Calculated properties

At the PBE level, GaBNP (space group P3m1, No. 156) (at 5 GPa) shows a B0 of 176 GPa. According to PBEsol, cubic PbTiO3 (space group Pm-3m) has a mh* (harmonic average over directions) of 0.410 m0. At the PBEsol level, EuGe2-type calcium disilicide shows a ΔEf of -0.4 eV per atom. Experiment gives CaSi2 (6-layer polytype, R-3m) a formation enthalpy of -113.4 kJ/mol (powder, 298 K, Knudsen effusion mass spectrometry and microbalance). According to LDA, a two-dimensional (2D) nanosheet of SnMoS4 has a ΔEf of -0.4 eV per atom.